hybrid DFT (HSE06) predicts that CsSmHgTe<sub>3</sub> in Cmcm, #63 (remark: 4f levels left out) has a computed energy band gap of 1.71 eV. hybrid DFT (HSE06) gives KNaCl<sub>2</sub> in R-3m, #166 a computed E<sub>g</sub>^dir of 6.54 eV. HSE06+D3 gives TaW2TcS8 in Cmcm, no. 63 a ΔE<sub>f</sub> of -0.99 eV per atom. hybrid DFT (HSE06) gives Ba<sub>3</sub>Sc<sub>2</sub>S<sub>6</sub> in R-3c, #167 a computed E<sub>g</sub>^dir of 2.87 eV. r2SCAN+U gives Mg<sub>4</sub>VO<sub>5</sub> in I4/m, #87 a density of 3.99 g/cm³ and an E<sub>hull</sub> (compound itself excluded from the hull) of 12 meV atom⁻¹. DFT (r2SCAN) predicts that the W<sub>2</sub>ReC<sub>3</sub> (11-20) surface in R32, #155 has a surface energy of 3.62 J/m2. r2SCAN with the gap of HSE06, with independent particles predicts that Li2Ti4O9 in P21/m has a k (film, λ = 365 nm) of 0.00 and a 365 nm refractive index (RI) of the film of 2.24. r2SCAN, at 0 K, by one route predicts that Li2Al4NbVN8 in P21 has a spontaneous polarisation of 95.6 μC/cm2. r2SCANh gives ilmenite-type ZnTiO<sub>3</sub> in R-3, #148 a computed energy band gap of 4.46 eV. In experiments on ZnTiO3 (R-3), the band gap is 3.06 eV. DFT (LDA) gives the orthorhombic Mo<sub>2</sub>C (111) surface a workfunction of 4.25 eV. Experiment gives Mo2C (phase not stated) a work function of 4.74 eV. r2SCAN+U predicts that PbVO<sub>3</sub> in P4mm, #99 (temperature: 300) has a r2SCAN+U BTE 4ph share of heat-carrying phonon scattering at T = 300 K of 8.7 % and a r2SCAN+U BTE phonon MFP at 50% thermal conductivity accumulation at 300 K of 87.6 nm. DFT (r2SCAN) predicts that Sr<sub>2</sub>AlSiBO<sub>7</sub> in P2<sub>1</sub>, #4 has a B<sub>0</sub> of 123 GPa. DFT (r2SCAN) predicts that Au<sub>10</sub>Ga<sub>2</sub>Al<sub>33</sub>N<sub>35</sub> in P3m1, #156 has a maximum local moment m<sub>max</sub> of 0.38 μ_B, a saturation magnetic polarisation J<sub>s</sub> of 0.01 T, a magnitude of the spin polarization at the Fermi level of 20 % and an E(lowest non-FM order) − E(FM) of 12 meV per magnetic atom. r2SCAN+rVV10 gives Ba<sub>3</sub>P<sub>2</sub>S<sub>8</sub> in P2<sub>1</sub>/c, #14 a mean atomic volume of 25.6 Å³ per atom. DFT (r2SCAN) gives the Pb<sub>2</sub>Si<sub>3</sub>O<sub>6</sub>(TeO<sub>3</sub>)<sub>2</sub> (110) surface in P2<sub>1</sub>3, #198 a surface energy of 0.77 J/m2. DFT (r2SCAN) predicts that ThZr<sub>6</sub>Ni<sub>7</sub>In<sub>3</sub>PbBi<sub>3</sub> in R3, #146 has a B<sub>0</sub> of 117 GPa. r2SCAN, from the Fermi surface predicts that Hf<sub>2</sub>V<sub>3</sub>Si in P6<sub>3</sub>/mmc, #194 has a ⟨ħω_p⟩ of 1.61 eV. hybrid DFT (HSE06) predicts that WSeS in P-6m2, #187 has a computed E<sub>g</sub>^dir of 1.23 eV. In experiments on WSeS (alloy, P63/mmc), the optical gap is 1.77 eV (1 layer, micro-photoluminescence peak). DFT (r2SCAN) predicts that DyGaSn in Cmcm, #63 has a ΔE<sub>f</sub> of -0.57 eV per atom. DFT (r2SCAN) predicts that Mo<sub>3</sub>Si<sub>4</sub> in I4/mmm, #139 has a ΔE<sub>f</sub> of -0.41 eV per atom. r2SCAN+rVV10 gives TlGeO<sub>3</sub> in Pm-3m, #221 a density of 9.87 g/cm³, an E<sub>hull</sub> (compound itself excluded from the hull) of 278 meV atom⁻¹, an energy of cohesion of 4.16 eV per atom and a density of states at the Fermi level of 0.27 per eV per atom. perturbation theory (r2SCAN) predicts that MgSb in Pbca, #61 (temperature: 300, bands: hse06, carriers: electrons, doping: 19) has a high-frequency dielectric constant used as input to AMSET of 12.4. hybrid DFT (HSE06) gives wurtzite BeS in P63mc a computed energy band gap of 4.62 eV. Measurements on BeS (F-43m) find a band gap of 5.5 eV. DFT (r2SCAN) gives the CdAlSiAs<sub>3</sub> (010) surface in Cc, #9 a surface energy of 0.59 J/m2. DFT (r2SCAN) predicts that MgS in F-43m, #216 has a computed E<sub>g</sub>^dir of 4.14 eV. AMSET without the carriers' screening of phonons (r2SCAN's bands fitted to HSE06's, with spin-orbit coupling) predicts that LiMoO<sub>2</sub> in P-1, #2 (temperature: 900, bands: hse06, carriers: holes, doping: 19) has a hole mobility at 900 K (AMSET) of 1 cm2/V·s, a hole mobility μ<sub>h</sub> at 900 K along the second-highest-mobility axis (AMSET) of 0.0 cm2/V·s, a POP share of the total hole scattering rate at 900 K (pure crystal) of 93 %, a Fröhlich scattering rate for holes in the pristine material at 900 K of 522.6 per ps, a μ<sub>p</sub> from AMSET at 900 K and 10¹⁹ holes/cm³ of 1 cm2/V·s and a σ (p = 10¹⁹ cm⁻³, 900 K, AMSET) of 1 S/cm. PBEsol, at 300 K with vibrations gives Rb<sub>2</sub>Ba<sub>2</sub>Mg<sub>7</sub>Ga<sub>4</sub>F<sub>24</sub> in Fd-3m, #227 a finite-temperature volume V at 300 K (DFT-PBEsol, vibrations included) of 14.02 Å³ per atom. HSE06+D3 predicts that SiPOF<sub>5</sub> in Cm, #8 has a mean atomic volume of 16.3 Å³ per atom. DFT (r2SCAN) predicts that Cs<sub>2</sub>BaW<sub>2</sub>O<sub>8</sub> in C2/c, #15 has a magnetization M of 0.00 μ_B/atom. DFT (r2SCAN) gives Zn6Ge5SiAs12 in I-4 a mean atomic volume of 22.3 Å³ per atom. DFT (r2SCAN) gives BaSn<sub>2</sub>Bi<sub>2</sub> in R-3m, #166 a ΔE<sub>f</sub> of -0.40 eV per atom. hybrid DFT (HSE06) gives ScTi(BO<sub>3</sub>)<sub>2</sub> in P-1, #2 a magnetization M of 0.00 μ_B/atom.